DFT results

At the r2SCAN meta-GGA level, trigonal Al2In6P7As (P3m1) (on the lattice of Ga6Al2P7As) shows a hole eff. mass (directional harmonic avg.) of 0.361 mₑ.
At the DFT-LDA level, 1T-NbTe2 (P-3m1) (remark: doubtful) shows an average Fermi velocity of 4.591 10⁵ m/s.
At the PET-OMat-S (machine-learned potential) level, orthorhombic Ru5Si3 (Pbam) (+1.2% uniaxial strain along [001]) shows a total energy per atom referenced to zero strain of 1.582 meV per atom and an applied uniaxial stress (σ > 0 for tension) of 3.243 GPa.
According to GFN1-xTB (tight binding), Nb2WMoSe8 (Imm2) (-3% biaxial strain in the (010) plane) has an electronic DOS in a window of about ±0.4 eV centered on the Fermi energy of 0.605 states/eV per atom.
At the r2SCAN meta-GGA level, orthorhombic NiFeB2 (Pmc21) (remark: doubtful: it includes the strain energy of another functional's geometry) shows a ΔHf of -0.2 eV/atom.
At the r2SCAN+D3(BJ) level, CdCl2 (R-3m) (-1.5% biaxial strain in the (0001) plane) (remark: without LO-TO splitting) shows an ω_max(Γ) of 238 cm-1.
According to HSE06@PBE, HfSn2S6 (C2/m) (at 1.5 GPa) has a calculated VBM–CBM gap of 1.2 eV.
At the GGA-PBEsol level, orthorhombic NiVGeSi (Pmn21) shows a density of 6.909 g cm⁻³, a mean nearest-neighbour distance of 2.413 Å, a lattice parameter along the a axis of 4.012 Å, a b-axis length of 5.223 Å, a c-axis length of 4.826 Å and an average V-site bond length (12 nearest neighbors) of 2.707 Å.
At the GGA-PBEsol level, rhombohedral NaHF2 (R-3m) (-2.4% uniaxial strain along [0001]) shows a lattice parameter along the a axis of 3.527 Å, a c-axis length of 13.44 Å, a density of 2.133 g cm⁻³, a mean nearest-neighbour distance of 1.434 Å, a shortest Na nearest-neighbour distance of 2.314 Å and a d_max from Na to its first coordination shell of 2.314 Å. Experimentally, unstrained NaHF2 (R-3m) has a = 3.474, c = 13.75 Å (diffraction) and a density of 2.14 g/cm³.
At the PBEsol+U level, rhombohedral MnSe (R-3m) (on the lattice of MnS) shows a maximum site-projected spin moment of 4.416 μ_B.
At the GGA-PBEsol level, cubic HfCs2I6 (Fm-3m) (remark: without LO-TO splitting) shows an ω_max(Γ) of 151 cm-1.
According to r2SCAN meta-GGA, Heusler Co2MnGa (Fm-3m) has a cell volume per atom of 11 Å³ per atom.